According to BEEF-vdW, GdSH [P4/nmm] has a cell volume per atom of 16.2 Å3/atom.

At the PET-MAD-S 1.6+D3(BJ) (machine-learned potential) level, C$_{13}$H$_{6}$S$_{12}$ [P$\bar{1}$] (remark: doubtful: it relaxed to a cell whose proportions differ from the given one's by over 8%) shows a cell volume per atom of 14.7 Å3/atom. As measured, C13H6S12 (P-1) has a volume of 15.35 Å³/atom (150 K, diffraction).

According to PBEsol, Ni$_{2}$Cu$_{4}$Pd [P$\bar{1}$] has a cell volume per atom of 11.5 Å3/atom.

According to PBEsol, Sc$_{4}$N$_{2}$Te$_{3}$ [Pnma] (-1.5% uniaxial strain along [100]) has a cell volume per atom of 21.8 Å3/atom.

At the r2SCAN level, CuPtF$_{4}$ [Immm] (+1.5% uniaxial strain along [100]) shows a cell volume per atom of 13.3 Å3/atom.

According to r2SCAN, Tl$_{2}$PtNaF$_{6}$ [I4/mmm] has a cell volume per atom of 15.9 Å3/atom.

According to PET-OMAD-S (machine-learned potential), TiIrSi [Pnma] (at 15 GPa) has a cell volume per atom of 13.4 Å3/atom.

At the PET-OMAD-S (machine-learned potential) level, GaHf$_{6}$Si [P$\bar{6}$m2] shows a cell volume per atom of 19.1 Å3/atom.

At the AM05 level, Sr$_{2}$TeSe$_{2}$ [I4/mmm] (at 4 GPa) shows a cell volume per atom of 27.5 Å3/atom.

According to PBEsol, B$_{6}$P$_{3}$NSb$_{2}$ [P3m1] has a cell volume per atom of 12.8 Å3/atom.

At the HSE06 level, ZnHgPb$_{3}$S$_{5}$ [R3m] shows a cell volume per atom of 29.8 Å3/atom.

At the HSE06+D3(BJ) level, C$_{10}$H$_{8}$Br$_{2}$Cl$_{2}$N$_{2}$Pd [P$\bar{1}$] (at 1 GPa) shows a cell volume per atom of 12.7 Å3/atom. Measurements on C10H8Br2Cl2N2Pd (P-1) at ambient pressure find a volume of 14.00 Å³/atom (150 K, diffraction).

At the r2SCAN level, ZnMnBa$_{2}$O$_{2}$SeS [P3m1] (no spin) shows a cell volume per atom of 21.2 Å3/atom.

According to PBEsol, PbSb$_{2}$O$_{6}$ [P$\bar{3}$1m] (-1.5% biaxial strain in the (0001) plane) has a cell volume per atom of 14.5 Å3/atom. Experiment gives unstrained PbSb2O6 (P-31m) a volume of 14.54 Å³/atom (diffraction).

According to PBEsol, GaFePdHf [I$\bar{4}$m2] has a cell volume per atom of 14.7 Å3/atom.

At the r2SCAN level, Al$_{4}$CuCo$_{2}$ [R$\bar{3}$m] shows a cell volume per atom of 12.9 Å3/atom.

At the PET-OMat-S (machine-learned potential) level, Sn$_{3}$Pb$_{4}$Se$_{2}$Te$_{5}$ [R3m] (-1.5% biaxial strain in the (0001) plane) shows a cell volume per atom of 32.4 Å3/atom.

At the PBEsol+D3(BJ) level, Na$_{3}$TeF [Pm$\bar{3}$m] (+1% biaxial strain in the (001) plane) shows a cell volume per atom of 19.3 Å3/atom.

According to SevenNet-0 (machine-learned potential), AuSr$_{2}$LiO$_{4}$ [P4/mmm] (-2% biaxial strain in the (001) plane) has a cell volume per atom of 14.0 Å3/atom.

According to PBEsol, SnMgCSe [C2] has a cell volume per atom of 20.7 Å3/atom.

At the PBEsol level, WNi4Pd2Zn [P-4m2] shows a cell volume per atom of 12.3 Å3/atom.

At the rev-vdW-DF2 level, AuS [P2$_{1}$/c] shows a cell volume per atom of 20.4 Å3/atom.

At the SevenNet-l3i5 (machine-learned potential) level, Ti$_{6}$C$_{3}$N$_{2}$ [C2/m] (-1% biaxial strain in the (010) plane) shows a cell volume per atom of 10.8 Å3/atom.

According to SevenNet-l3i5 (machine-learned potential), Pb$_{4}$Na$_{2}$Rb$_{2}$SbAs$_{3}$ [Cm] has a cell volume per atom of 35.0 Å3/atom.